Calculated properties

1. barium silver copper sulfide (BaAg<sub>3</sub>CuS<sub>3</sub>) (space group Cmcm, orthorhombic), element: Cu: PBEsol, harmonic PBEsol frequency of the lowest zone-center optical mode (imaginary given as negative) 34 1/cm, highest Γ-point phonon frequency without LO-TO splitting (PBEsol) 380 1/cm, PBEsol-calculated frequency of the lowest-lying cell-doubling phonon (negative for an unstable mode) -16 1/cm, most negative imaginary-mode wavenumber calculated with the PBEsol functional (0 if none) -16 1/cm, highest phonon frequency calculated with PBEsol 390 1/cm
2. BaBeSn<sub>3</sub> intermetallic (space group Pm-3m, cubic): PBEsol, harmonic PBEsol frequency of the lowest zone-center optical mode (imaginary given as negative) -93 1/cm, highest Γ-point phonon frequency without LO-TO splitting (PBEsol) 368 1/cm, PBEsol-calculated frequency of the lowest-lying cell-doubling phonon (negative for an unstable mode) -95 1/cm, most negative imaginary-mode wavenumber calculated with the PBEsol functional (0 if none) -95 1/cm, highest phonon frequency calculated with PBEsol 371 1/cm
3. beryllium zinc tin antimonide (BeZnSn<sub>2</sub>Sb<sub>4</sub>) (space group I-4, tetragonal): PBEsol, harmonic PBEsol frequency of the lowest zone-center optical mode (imaginary given as negative) 49 1/cm, highest Γ-point phonon frequency without LO-TO splitting (PBEsol) 477 1/cm, PBEsol-calculated frequency of the lowest-lying cell-doubling phonon (negative for an unstable mode) 37 1/cm, most negative imaginary-mode wavenumber calculated with the PBEsol functional (0 if none) 0 1/cm, maximum phonon frequency (PBEsol) 481 1/cm, mean vibrational frequency calculated with the PBEsol functional 162 1/cm
4. zirconium germanide (ZrGe) (space group Fm-3m, cubic): PBEsol, harmonic PBEsol frequency of the lowest zone-center optical mode (imaginary given as negative) 252 1/cm, highest Γ-point phonon frequency without LO-TO splitting (PBEsol) 252 1/cm, PBEsol-calculated frequency of the lowest-lying cell-doubling phonon (negative for an unstable mode) 98 1/cm, most negative imaginary-mode wavenumber calculated with the PBEsol functional (0 if none) 0 1/cm, highest phonon frequency calculated with PBEsol 252 1/cm, mean vibrational frequency calculated with the PBEsol functional 181 1/cm
5. Cs<sub>2</sub>Pb<sub>2</sub>ClF<sub>5</sub> (space group Imm2, orthorhombic): PBEsol, harmonic PBEsol frequency of the lowest zone-center optical mode (imaginary given as negative) 37 1/cm, highest Γ-point phonon frequency without LO-TO splitting (PBEsol) 377 1/cm, PBEsol-calculated frequency of the lowest-lying cell-doubling phonon (negative for an unstable mode) 11 1/cm, most negative imaginary-mode wavenumber calculated with the PBEsol functional (0 if none) 0 1/cm, highest phonon frequency calculated with PBEsol 384 1/cm, mean vibrational frequency calculated with the PBEsol functional 119 1/cm
6. PbSiTeO<sub>6</sub> (space group P312, trigonal), element: Te: PBEsol, harmonic PBEsol frequency of the lowest zone-center optical mode (imaginary given as negative) 82 1/cm, highest Γ-point phonon frequency without LO-TO splitting (PBEsol) 715 1/cm, PBEsol-calculated frequency of the lowest-lying cell-doubling phonon (negative for an unstable mode) 50 1/cm, most negative imaginary-mode wavenumber calculated with the PBEsol functional (0 if none) 0 1/cm, highest phonon frequency calculated with PBEsol 775 1/cm, mean vibrational frequency calculated with the PBEsol functional 403 1/cm
7. layered LiCoO₂: PBEsol, harmonic PBEsol frequency of the lowest zone-center optical mode (imaginary given as negative) 240 1/cm, highest Γ-point phonon frequency without LO-TO splitting (PBEsol) 585 1/cm, PBEsol-calculated frequency of the lowest-lying cell-doubling phonon (negative for an unstable mode) 84 1/cm, most negative imaginary-mode wavenumber calculated with the PBEsol functional (0 if none) 0 1/cm, highest phonon frequency calculated with PBEsol 624 1/cm, mean vibrational frequency calculated with the PBEsol functional 410 1/cm; vs lab value: highest zone-centre phonon = 595 cm⁻¹ (rhombohedral layered, Raman spectroscopy)
8. ThScIn<sub>2</sub>Sn<sub>4</sub> intermetallic (space group P4/mmm, tetragonal), element: Sc: PBEsol, harmonic PBEsol frequency of the lowest zone-center optical mode (imaginary given as negative) 64 1/cm, highest Γ-point phonon frequency without LO-TO splitting (PBEsol) 167 1/cm, PBEsol-calculated frequency of the lowest-lying cell-doubling phonon (negative for an unstable mode) 33 1/cm, most negative imaginary-mode wavenumber calculated with the PBEsol functional (0 if none) 0 1/cm, highest phonon frequency calculated with PBEsol 171 1/cm, mean vibrational frequency calculated with the PBEsol functional 97 1/cm
9. Rh2HgTe (space group P-6m2), element: Te: PBEsol, harmonic PBEsol frequency of the lowest zone-center optical mode (imaginary given as negative) 112 1/cm, highest Γ-point phonon frequency without LO-TO splitting (PBEsol) 222 1/cm, PBEsol-calculated frequency of the lowest-lying cell-doubling phonon (negative for an unstable mode) -21 1/cm, most negative imaginary-mode wavenumber calculated with the PBEsol functional (0 if none) -21 1/cm, highest phonon frequency calculated with PBEsol 237 1/cm
10. HfGeTe (space group P4/nmm), element: Te: PBEsol, harmonic PBEsol frequency of the lowest zone-center optical mode (imaginary given as negative) 79 1/cm, highest Γ-point phonon frequency without LO-TO splitting (PBEsol) 211 1/cm, PBEsol-calculated frequency of the lowest-lying cell-doubling phonon (negative for an unstable mode) 48 1/cm, most negative imaginary-mode wavenumber calculated with the PBEsol functional (0 if none) 0 1/cm, highest phonon frequency calculated with PBEsol 215 1/cm, mean vibrational frequency calculated with the PBEsol functional 140 1/cm
11. β-MoGe<sub>2</sub> (space group I4/mmm, tetragonal), element: Ge: PBEsol, harmonic PBEsol frequency of the lowest zone-center optical mode (imaginary given as negative) 191 1/cm, highest Γ-point phonon frequency without LO-TO splitting (PBEsol) 265 1/cm, PBEsol-calculated frequency of the lowest-lying cell-doubling phonon (negative for an unstable mode) 132 1/cm, most negative imaginary-mode wavenumber calculated with the PBEsol functional (0 if none) 0 1/cm, highest phonon frequency calculated with PBEsol 277 1/cm, mean vibrational frequency calculated with the PBEsol functional 188 1/cm
12. Rh<sub>2</sub>CdIn intermetallic (space group Fm-3m, cubic): PBEsol, harmonic PBEsol frequency of the lowest zone-center optical mode (imaginary given as negative) 155 1/cm, highest Γ-point phonon frequency without LO-TO splitting (PBEsol) 194 1/cm, PBEsol-calculated frequency of the lowest-lying cell-doubling phonon (negative for an unstable mode) 76 1/cm, most negative imaginary-mode wavenumber calculated with the PBEsol functional (0 if none) 0 1/cm, highest phonon frequency calculated with PBEsol 220 1/cm, mean vibrational frequency calculated with the PBEsol functional 146 1/cm
13. magnesium ruthenium phosphide (MgRu<sub>2</sub>P<sub>2</sub>) (space group I4/mmm, tetragonal), element: Mg: PBEsol, harmonic PBEsol frequency of the lowest zone-center optical mode (imaginary given as negative) 156 1/cm, highest Γ-point phonon frequency without LO-TO splitting (PBEsol) 519 1/cm, PBEsol-calculated frequency of the lowest-lying cell-doubling phonon (negative for an unstable mode) 79 1/cm, most negative imaginary-mode wavenumber calculated with the PBEsol functional (0 if none) 0 1/cm, highest phonon frequency calculated with PBEsol 519 1/cm, mean vibrational frequency calculated with the PBEsol functional 251 1/cm
14. lutetium aluminum silicide (LuAl<sub>2</sub>Si<sub>2</sub>) (space group P-3m1, trigonal): PBEsol, harmonic PBEsol frequency of the lowest zone-center optical mode (imaginary given as negative) 156 1/cm, highest Γ-point phonon frequency without LO-TO splitting (PBEsol) 389 1/cm, PBEsol-calculated frequency of the lowest-lying cell-doubling phonon (negative for an unstable mode) 62 1/cm, most negative imaginary-mode wavenumber calculated with the PBEsol functional (0 if none) 0 1/cm, highest phonon frequency calculated with PBEsol 390 1/cm, mean vibrational frequency calculated with the PBEsol functional 236 1/cm
15. lithium yttrium antimonide (Li<sub>3</sub>YSb<sub>2</sub>) (space group P-3m1, trigonal), element: Sb: PBEsol, harmonic PBEsol frequency of the lowest zone-center optical mode (imaginary given as negative) 95 1/cm, highest Γ-point phonon frequency without LO-TO splitting (PBEsol) 403 1/cm, PBEsol-calculated frequency of the lowest-lying cell-doubling phonon (negative for an unstable mode) 49 1/cm, most negative imaginary-mode wavenumber calculated with the PBEsol functional (0 if none) 0 1/cm, highest phonon frequency calculated with PBEsol 415 1/cm, mean vibrational frequency calculated with the PBEsol functional 210 1/cm
16. beryllium aluminum boride (Be<sub>4</sub>Al<sub>3</sub>B<sub>4</sub>) (space group I4/mmm, tetragonal): PBEsol, harmonic PBEsol frequency of the lowest zone-center optical mode (imaginary given as negative) 172 1/cm, highest Γ-point phonon frequency without LO-TO splitting (PBEsol) 868 1/cm, PBEsol-calculated frequency of the lowest-lying cell-doubling phonon (negative for an unstable mode) 116 1/cm, most negative imaginary-mode wavenumber calculated with the PBEsol functional (0 if none) 0 1/cm, highest phonon frequency calculated with PBEsol 870 1/cm, mean vibrational frequency calculated with the PBEsol functional 463 1/cm
17. hafnium vanadium hydride (HfVH<sub>3</sub>) (space group P4/nmm, tetragonal), element: H: PBEsol, harmonic PBEsol frequency of the lowest zone-center optical mode (imaginary given as negative) 95 1/cm, highest Γ-point phonon frequency without LO-TO splitting (PBEsol) 1367 1/cm, PBEsol-calculated frequency of the lowest-lying cell-doubling phonon (negative for an unstable mode) 48 1/cm, most negative imaginary-mode wavenumber calculated with the PBEsol functional (0 if none) 0 1/cm, highest phonon frequency calculated with PBEsol 1401 1/cm, mean vibrational frequency calculated with the PBEsol functional 821 1/cm
18. ThSe (space group Pm-3m), element: Th: PBEsol, harmonic PBEsol frequency of the lowest zone-center optical mode (imaginary given as negative) 142 1/cm, highest Γ-point phonon frequency without LO-TO splitting (PBEsol) 142 1/cm, PBEsol-calculated frequency of the lowest-lying cell-doubling phonon (negative for an unstable mode) 72 1/cm, most negative imaginary-mode wavenumber calculated with the PBEsol functional (0 if none) 0 1/cm, highest phonon frequency calculated with PBEsol 161 1/cm, mean vibrational frequency calculated with the PBEsol functional 122 1/cm
19. LiUO<sub>2</sub>(BO<sub>3</sub>) (space group P1, triclinic): PBEsol, harmonic PBEsol frequency of the lowest zone-center optical mode (imaginary given as negative) 139 1/cm, highest Γ-point phonon frequency without LO-TO splitting (PBEsol) 1317 1/cm, PBEsol-calculated frequency of the lowest-lying cell-doubling phonon (negative for an unstable mode) 41 1/cm, most negative imaginary-mode wavenumber calculated with the PBEsol functional (0 if none) 0 1/cm, highest phonon frequency calculated with PBEsol 1417 1/cm, mean vibrational frequency calculated with the PBEsol functional 444 1/cm
20. MgBeF4 (space group Cmcm): PBEsol, harmonic PBEsol frequency of the lowest zone-center optical mode (imaginary given as negative) 136 1/cm, highest Γ-point phonon frequency without LO-TO splitting (PBEsol) 938 1/cm, PBEsol-calculated frequency of the lowest-lying cell-doubling phonon (negative for an unstable mode) 88 1/cm, most negative imaginary-mode wavenumber calculated with the PBEsol functional (0 if none) 0 1/cm, highest phonon frequency calculated with PBEsol 978 1/cm, mean vibrational frequency calculated with the PBEsol functional 382 1/cm
21. TaAu<sub>2</sub> intermetallic (space group P6/mmm, hexagonal), element: Au: PBEsol, harmonic PBEsol frequency of the lowest zone-center optical mode (imaginary given as negative) 47 1/cm, highest Γ-point phonon frequency without LO-TO splitting (PBEsol) 179 1/cm, PBEsol-calculated frequency of the lowest-lying cell-doubling phonon (negative for an unstable mode) 42 1/cm, most negative imaginary-mode wavenumber calculated with the PBEsol functional (0 if none) 0 1/cm, highest phonon frequency calculated with PBEsol 191 1/cm, mean vibrational frequency calculated with the PBEsol functional 120 1/cm
22. thallium copper beryllium telluride (TlCuBe<sub>2</sub>Te<sub>4</sub>) (space group I-4, tetragonal): PBEsol, harmonic PBEsol frequency of the lowest zone-center optical mode (imaginary given as negative) 50 1/cm, highest Γ-point phonon frequency without LO-TO splitting (PBEsol) 486 1/cm, PBEsol-calculated frequency of the lowest-lying cell-doubling phonon (negative for an unstable mode) 37 1/cm, most negative imaginary-mode wavenumber calculated with the PBEsol functional (0 if none) 0 1/cm, maximum phonon frequency (PBEsol) 490 1/cm, mean vibrational frequency calculated with the PBEsol functional 188 1/cm
23. Cs₂CeF₆ (space group Fm3̄m), element: Cs: PBEsol, harmonic PBEsol frequency of the lowest zone-center optical mode (imaginary given as negative) -57 1/cm, highest Γ-point phonon frequency without LO-TO splitting (PBEsol) 512 1/cm, PBEsol-calculated frequency of the lowest-lying cell-doubling phonon (negative for an unstable mode) -53 1/cm, most negative imaginary-mode wavenumber calculated with the PBEsol functional (0 if none) -57 1/cm, highest phonon frequency calculated with PBEsol 512 1/cm
24. titanium tantalum hydride (TiTaH<sub>4</sub>) (space group I4<sub>1</sub>/amd, tetragonal), element: H: PBEsol, harmonic PBEsol frequency of the lowest zone-center optical mode (imaginary given as negative) 131 1/cm, highest Γ-point phonon frequency without LO-TO splitting (PBEsol) 1478 1/cm, PBEsol-calculated frequency of the lowest-lying cell-doubling phonon (negative for an unstable mode) 77 1/cm, most negative imaginary-mode wavenumber calculated with the PBEsol functional (0 if none) 0 1/cm, highest phonon frequency calculated with PBEsol 1478 1/cm, mean vibrational frequency calculated with the PBEsol functional 920 1/cm